Within r2SCAN meta-GGA, HfZr3Bi2 (Cmmm) is found to have a reflectivity for light of wavelength 450 nm of 47 %, a reflectivity for light of wavelength 550 nm of 52 %, a reflectivity for light of wavelength 633 nm of 55 % and a reflectivity for light of wavelength 650 nm of 56 %.
K3Pm2TbSe6 (C2/m) was studied in r²SCAN+rVV10, where its enthalpy of formation equals -2.0 eV atom⁻¹.
CsZnScS3 (Cmcm) was studied in r²SCAN+rVV10 shifted to the HSE06 gap, where its threshold energy for direct absorption of 1 per micrometer equals 3.24 eV, its calculated offset of the absorption onset above the band gap equals 0.06 eV, its threshold energy for direct absorption of 10 per micrometer equals 3.74 eV, its coefficient of direct absorption for 589 nm light equals 0.00 per μm and its theoretical maximum power conversion efficiency of a 0.5 μm thick solar cell from direct absorption equals 2.5 %.
Zr2Ir2Ga (C2/c) was studied in r2SCAN meta-GGA, where its unscreened intraband plasma energy equals 3.26 eV, its smallest principal value of unscreened ħω_p equals 2.45 eV, its position of the lowest plasmon resonance equals 15.50 eV, its solar-weighted absorptance of an optically thick sample equals 43 %, its VLT (10 nm film) equals 23 % and its energy width ΔE of the hyperbolic window equals 0.00 eV.
Within r2SCAN meta-GGA, La2Ni3IrSb4 (P-4m2) is found to have an avg. Bader charge (La) of 1.56 e, an avg. Bader charge (Ni) of -0.38 e, an avg. Bader charge (Ir) of -1.17 e and an avg. Bader charge (Sb) of -0.20 e.
Within r²SCAN+rVV10, MnTa2S6 (P-1) is found to have a hole eff. mass (12° from [11−1]) of 0.94 m₀, a hole effective mass at 28° from the a axis of 2.8 m₀ and a hole eff. mass (16° from [1−1−1]) of 10 m₀.
Within r2SCAN meta-GGA, La2FePdSi4 (Amm2) is found to have a D(EF) of 0.58 per eV per atom.
Ga3O3N (Pm) was studied in r²SCAN+SOC, where its SOC-induced valence-band spin splitting equals 0.00 meV and its conduction-electron spin splitting equals 0.00 meV.
InGaGeF6 (P3m1) was studied in HSE06 hybrid DFT, where its calculated band-gap energy equals 4.2 eV.
Within r2SCAN meta-GGA, Y3Mg3Ir2Pd (P-62m) is found to have a ħω_p of 3.10 eV, an RMS Fermi velocity of 3.43 ×10⁵ m/s, a ρ0 × λ of 20.1 ×10⁻¹⁶ Ω m², a minimum plasma energy ħω_p of 2.80 eV, a plasma frequency along the direction where it is highest of 3.62 eV and a best-axis ρλ of 13.8 ×10⁻¹⁶ Ω m².
Within r²SCAN+U, Mn2AlO6 (P-31m) is found to have an absolute value of the nuclear quadrupole coupling constant of aluminum of 0.203 MHz, a max. NQR freq. (Al) of 0.061 MHz, an O-site Vzz of -5.85 ×10²¹ V/m², an asymmetry parameter of the electric field gradient at O of 0.26, an absolute value of the nuclear quadrupole coupling constant of oxygen of 3.62 MHz and a max. NQR freq. (O) of 1.07 MHz.
C4H14N2O6S2Zn (C2/c) was studied in r²SCAN+rVV10, where its shear modulus equals 6.5 GPa, its elastic modulus equals 17.8 GPa, its transverse contraction ratio equals 0.38, its crystallographic density Dx equals 1.86 g/cm^3, its bulk modulus (K) equals 21.4 GPa and its universal anisotropy index A^U equals 5.2.
Within r2SCAN meta-GGA, BaPt5Sn2 (Immm) is found to have a calculated band-gap energy of 0.0 eV.
Within r2SCAN meta-GGA, ZrCuIn (P-62m) is found to have an interband ε2 at 3 eV of 12 and an interband ε2 at 5 eV of 12.
Within HSE06 hybrid DFT, Y2SnGe2 (P4/mbm) is found to have a calculated band-gap energy of 0.0 eV.
RaLaCl4 (C2/c) was studied in r²SCAN+rVV10, where its average Bader volume of Ra equals 30.4 Å^3, its average Bader volume of La equals 21.9 Å^3 and its average Bader volume of Cl equals 31.5 Å^3.
Within r2SCAN meta-GGA, Sr2B2O5 (P-1) is found to have an average volume per atom of 14 Å3/atom. In the lab, Sr2B2O5 (P21/c) shows a volume of 13.56 Å³/atom (diffraction).
Within r2SCAN meta-GGA, Sc6Te3Se2S (C2/m) is found to have a Se-site Vzz of -3.43 ×10²¹ V/m², an asymmetry parameter of the electric field gradient at Se of 0.06, a S-site Vzz of -0.50 ×10²¹ V/m², an asymmetry parameter of the electric field gradient at S of 0.43, an absolute value of the nuclear quadrupole coupling constant of sulfur of 0.832 MHz and a max. NQR freq. (S) of 0.429 MHz.
Within r2SCAN meta-GGA, LaPdPt2 (R-3m) is found to have an enthalpy of formation of -1.0 eV atom⁻¹.
Within r²SCAN+U+rVV10, Cs2VIBr5 (I4mm) is found to have a hole effective density of states (Nv) at room temperature of 5.2e+19 per cm³, an energy separation to the next valence band of the same spin of 0.00 eV and an energy separation between the spin-up and spin-down valence-band maxima of 0.01 eV.
Within r²SCAN+rVV10 shifted to the HSE06 gap, Rb2AuBi (Cmcm) is found to have a static index of refraction (electronic only) of 2.85, an optical dielectric constant of 8.13, an index of refraction at 589 nm of 4.53, an optical birefringence (λ → ∞) of 0.670, a birefringence Δn at 589 nm of 1.722 and a threshold energy for direct absorption of 1 per micrometer of 1.89 eV.
LaCrB4 (Pbam) was studied in r2SCAN meta-GGA, where its enthalpy of formation equals -0.5 eV atom⁻¹.
Within r²SCAN+U, LiCo(CO3)(PO4) (P21) is found to have a magnetization M of 0.0 Bohr magnetons per atom.
Within r2SCAN meta-GGA, Ca6RhAg2 (P-62m) is found to have an enthalpy of formation of -0.3 eV atom⁻¹.
Within r²SCAN shifted to the HSE06 gap+SOC, AlSiPo (R-3m) is found to have a n⊥c (λ = 589 nm) of 3.89 and a nc(589 nm) of 3.54.
Ti2TaAl5 (I4/mmm) was studied in r2SCAN meta-GGA, where its second-order elastic constant C11 equals 200 GPa, its second-order elastic constant C12 equals 106 GPa, its second-order elastic constant C13 equals 86.5 GPa, its second-order elastic constant C33 equals 217 GPa, its second-order elastic constant C44 equals 115 GPa and its second-order elastic constant C66 equals 97.4 GPa.
Within r2SCAN meta-GGA, Sc4COS2 (P2/m) is found to have a Sc 3d orbital occupancy per atom of 1.7, an occupied Sc 3d band center relative to the Fermi level of -3.47 eV, a C 2p orbital occupancy per atom of 3.5, an occupied C 2p band center relative to the Fermi level of -2.86 eV, an O 2p orbital occupancy per atom of 5.0 and an occupied O 2p band center relative to the Fermi level of -6.27 eV.
Within r2SCAN meta-GGA, RhCuGe (P4/nmm) is found to have an average volume per atom of 13 Å3/atom.
Ba2Au4InSn3 (P-4m2) was studied in r2SCAN meta-GGA, where its absolute value of the nuclear quadrupole coupling constant of indium equals 115 MHz and its max. NQR freq. (In) equals 19.2 MHz.
Na3GaF6 (P2_1/c) was studied in r2SCAN meta-GGA, where its second-order elastic constant C44 equals 30.2 GPa, its second-order elastic constant C55 equals 23.7 GPa, its second-order elastic constant C66 equals 32.2 GPa, its second-order elastic constant C15 equals -1.7 GPa, its second-order elastic constant C25 equals -5.2 GPa and its second-order elastic constant C35 equals 9.6 GPa.
Ni3PtN (Pm-3m) was studied in r2SCAN meta-GGA, where its bulk modulus B0 equals 238 GPa.
Within r2SCAN meta-GGA, L13 Pt3Cu is found to have a Cu-site Vzz of -1.44 ×10²¹ V/m², an asymmetry parameter of the electric field gradient at Cu of 0.56, an absolute value of the nuclear quadrupole coupling constant of copper of 7.66 MHz and a max. NQR freq. (Cu) of 4.03 MHz.